First-principles data

Q: What does r²SCAN give for MgNi2Al (P4/mmm) (+2.25% uniaxial strain along [110], other dimensions held) (remark: without LO-TO splitting)?
A: The highest-frequency Γ mode without LO–TO splitting is 324 cm^-1.

Q: What does PET-MAD-S 1.6+D3(BJ) (machine-learned potential) give for SrRu2O6 (strontium ruthenium oxide) (P-31m, trigonal) (biaxially strained by -1.5% in the (0001) plane) (remark: without LO-TO splitting)?
A: The highest-frequency Γ mode without LO–TO splitting is 658 cm^-1.
Experimentally, unstrained SrRu2O6 (layered hexagonal, Ru honeycomb, P-31m) has a highest zone-centre phonon of 632.5 cm⁻¹ (powder, 300 K, polarized Raman).

Task: estimate the PET-OMat-S (machine-learned potential) result for the Ti-Ag-Zn-Al compound TiAgZnAl (Pmmm, orthorhombic).
Answer: bulk modulus K 100 GPa

Q: What does mBEEF give for rubidium aluminate (I-42d, tetragonal)?
A: The average volume per atom is 16 Å^3/atom.
As measured, RbAlO2 (Fd-3m) has a volume of 15.47 Å³/atom (diffraction).